DFT results

| crystal | symmetry | case | functional | remark | result | observed |
|---|---|---|---|---|---|---|
| (10-10)-oriented hexagonal NiSe surface | P6_3/mmc, No. 194 | 6.3-Å-thick slab | PW91 | - | E_surf 0.60 J m-2 | - |
| (110)-oriented sphalerite ZnSe surface | - | 11.9-Å-thick slab | r2SCAN | - | avg. NN distance rNN 2.415 Å; slab thickness between the outermost nuclei 10.38 Å; minimum interatomic distance 2.385 Å | - |
| Al6N3As2P | P31m | - | RPBE+D3 | doubtful: it includes the strain energy of another functional's geometry | mixing energy relative to Al2NP and Al2NAs in the P3m1 structure 1.272 meV atom⁻¹ | - |
| (11-20)-oriented KYS2 surface | R-3m, No. 166 | 6.1-Å-thick slab | r2SCAN | - | ionization potential 4.46 eV | - |
| rock-salt NbC | Fm-3m | - | r2SCAN | - | volume 11.3 Å³ per atom | volume 11.16 Å³/atom (diffraction) |
| (010)-oriented YSc2InAlN5 surface | Imm2, No. 44 | 6.9-Å-thick slab | r2SCAN | - | avg. NN distance rNN 2.190 Å; slab thickness between the outermost nuclei 4.736 Å; minimum interatomic distance 2.037 Å | - |
| (100)-oriented Ga4AlP4As surface | Imm2, No. 44 | 5.8-Å-thick slab | PBE+D3(BJ) | - | ionization potential 5.42 eV | - |
| rock-salt CsBr | Fm-3m | (001) surface, 7.2 Å film | MACE-MPA-0 (machine-learned potential) | - | E_surf 0.10 J m-2 | - |
| spinel CdRh2O4 | - | - | PBEsol | - | volume 12.0 Å³ per atom | - |
| (010)-oriented Li3AlGa2S3Se3 surface | Cm, No. 8 | 11.0-Å-thick slab | r2SCAN | - | CBM depth below vacuum 3.48 eV | - |
| WMoTe4 | Cm | - | r²SCAN+rVV10 | doubtful | conduction-band effective mass 0.54 m_0 | - |
| monoclinic ZrO2 | - | - | SevenNet-0 (machine-learned potential) | - | volume 12.2 Å³ per atom | volume 11.74 Å³/atom (diffraction) |